DFT results

* ecandrewsite (ZnTiO3): HSE06+D3 calculated E_g (direct) 4.91 eV, crystallographic density D_x 5.32 g/cm3, energy relative to competing phases -4 meV/atom [experiment: band gap = 3.06 eV, density = 5.16 g/cm³]
* Ag4HgGe2S7 (Cc): HSE calculated E_g (direct) 1.73 eV
* SrZnCr(PO4)2 (P-1, #2): r2SCAN+U calculated E_g (direct) 2.43 eV, calculated E_g (with SOC) 2.39 eV
* Sr2FeTaO6 (P2_1/c, #14): HSE calculated E_g (direct) 3.68 eV [experiment: Sr2FeTaO6 (alloy, Pnma): band gap = 2.08 eV (nanostructure, diffuse reflectance)]
* MgGa2Te4 (I-4): HSE calculated E_g (direct) 2.43 eV
* NaLaScSbO6 (P21): HSE calculated E_g (direct) 5.95 eV, calculated E_g (with SOC) 5.92 eV, crystallographic density D_x 5.59 g/cm3, energy relative to competing phases -9 meV/atom
* Eu2AsCl (R-3m, #166): HSE calculated E_g (direct) 0.93 eV
* RuSi2 (Cmce): HSE calculated E_g (direct) 1.14 eV
* La3AlO6 (Cmc2_1, #36): HSE calculated E_g (direct) 5.85 eV, calculated E_g (with SOC) 5.79 eV
* Sb2SiO5 (Cmc21): HSE calculated E_g (direct) 4.43 eV, calculated E_g (with SOC) 4.34 eV, crystallographic density D_x 5.25 g/cm3, energy relative to competing phases 79 meV/atom
* DyGaO3 (Pnma): r²SCAN (remark: 4f levels left out) calculated E_g (direct) 4.78 eV
* Mg2InPN4 (Pmn2_1, #31): HSE calculated E_g (direct) 3.24 eV
* BiZrO4 (P-1): HSE calculated E_g (direct) 2.26 eV
* SiTeS (P2_1/c, #14): HSE calculated E_g (direct) 2.80 eV
* Ba3P14 (P2_1/c, #14): HSE calculated E_g (direct) 2.56 eV
* CdGaAlS4 (I-4): HSE calculated E_g (direct) 3.54 eV, calculated E_g (with SOC) 3.52 eV, crystallographic density D_x 3.48 g/cm3, energy relative to competing phases 0 meV/atom
* HoO(NO3) (Aem2, #39): HSE (remark: 4f levels left out) calculated E_g (direct) 4.71 eV
* Ba2PrSbO6 (R-3): r2SCANh (remark: 4f levels left out) calculated E_g (direct) 5.79 eV
* Cs2SnTe5 (I4/mcm): HSE calculated E_g (direct) 1.16 eV
* InAsTe3 (R3m, #160): HSE calculated E_g (direct) 1.42 eV
* Cu2CdSiTe2S2 (C2, #5): HSE calculated E_g (direct) 1.66 eV, crystallographic density D_x 5.18 g/cm3, energy relative to competing phases 54 meV/atom
* RbLuBeF6 (P2_1/m, #11): HSE calculated E_g (direct) 9.68 eV, calculated E_g (with SOC) 9.61 eV, crystallographic density D_x 5.15 g/cm3, energy relative to competing phases -13 meV/atom
* K2ZnH4 (Pnma): HSE calculated E_g (direct) 5.31 eV
* ZnBeTe2 (I-42d): HSE06+D3 calculated E_g (direct) 2.72 eV, calculated E_g (with SOC) 2.36 eV, crystallographic density D_x 5.66 g/cm3, energy relative to competing phases 8 meV/atom
* Sc3InS6 (R3, #146): HSE calculated E_g (direct) 2.83 eV
* wurtzite-derived orthorhombic ZnSnN2 (Pna2_1, #33): HSE calculated E_g (direct) 1.34 eV, calculated E_g (with SOC) 1.34 eV
* Na3B3As2O9 (P21/c): r2SCANh calculated E_g (direct) 5.15 eV, calculated E_g (with SOC) 5.11 eV, crystallographic density D_x 3.18 g/cm3, energy relative to competing phases 155 meV/atom
* Ca5P3F (P6_3/mcm, #193): HSE calculated E_g (direct) 1.30 eV
* pyrite-type PtP2: HSE calculated E_g (direct) 2.12 eV
* TaNbO4 (C2/m, #12): HSE calculated E_g (direct) 1.23 eV, calculated E_g (with SOC) 0.93 eV, crystallographic density D_x 6.94 g/cm3, energy relative to competing phases 60 meV/atom
* Zn2InCr3S8 (R-3m, #166): HSE calculated E_g (direct) 2.49 eV
* RbLaS4 (P4/nbm, #125): HSE calculated E_g (direct) 2.75 eV, crystallographic density D_x 3.68 g/cm3, energy relative to competing phases 17 meV/atom